Compound  Symmetry  measured  Method  Bulk modulus [GPa]
Gd4PbSb2  I-42d, tetragonal  -  r2SCAN+rVV10  66
Ta2CH2  P-3m1, trigonal  -  r2SCAN  233
C6H18B10O2  P-1  -  r2SCAN+rVV10  11
LuCoO3 perovskite  -  -  r2SCAN  231
Tb3MgIn2  P-3m1, trigonal  -  r2SCAN+rVV10  60
Lu2Mn2O7  Fd-3m  -  r2SCAN+U  216
TaRuPd2  P4/mmm, tetragonal  -  r2SCAN  254
Cu3PSe3S  Cm  -  r2SCAN  76
Eu4As2O  I4/mmm  -  r2SCAN  56
CdGa4P4S  R3m, rhombohedral  -  r2SCAN  81
SrZnGe2  P21/m  -  r2SCAN+rVV10  60
Zr5Se8  Cm  -  r2SCAN  37
LaAgSb2  P4/nmm, tetragonal  bulk modulus 74 GPa (powder, synchrotron XRD in a diamond anvil cell)  r2SCAN+rVV10  69
ordered Ba0.5Sr0.5La4Si3O13  P3, trigonal  -  r2SCAN  122
ScTi2Al5  I4/mmm, tetragonal  -  r2SCAN  104
CaMnFeGe2  P4/nmm, tetragonal  -  r2SCAN  75
L21 Co2CrIn  -  -  r2SCAN  129
Rb2MgV2O7  P-42_1m, tetragonal  -  r2SCAN+U  41
Sc2ZnAl3Ge4  Pm, monoclinic  -  r2SCAN  84
DyHg2Sn  P4/mmm, tetragonal  -  r2SCAN  67
Mg2Co3Si  P63/mmc  -  r2SCAN  128
PbCeV2O8  I-4, tetragonal  -  r2SCAN+U  128
Dy4As3S  I4/mmm, tetragonal  -  r2SCAN  89
Ti6ON2  P-31m  -  r2SCAN+rVV10  196
ordered Zr0.5Ti0.5Se2  P2/m, monoclinic  -  r2SCAN+D4  32
orthorhombic CaHfO3  Pnma, orthorhombic  -  r2SCAN+rVV10  174
Pd5SnP  P4/mmm  -  r2SCAN  171
NiSi2  Fm-3m, cubic  -  r2SCAN  162
full-Heusler Co2TiGa  -  -  r2SCAN  176
BaCdGeTe4  Ama2, orthorhombic  -  r2SCAN  24
AcSn5  P6/mmm, hexagonal  -  r2SCAN  52
Hf3TlC2  P6_3/mmc, hexagonal  -  r2SCAN+rVV10  165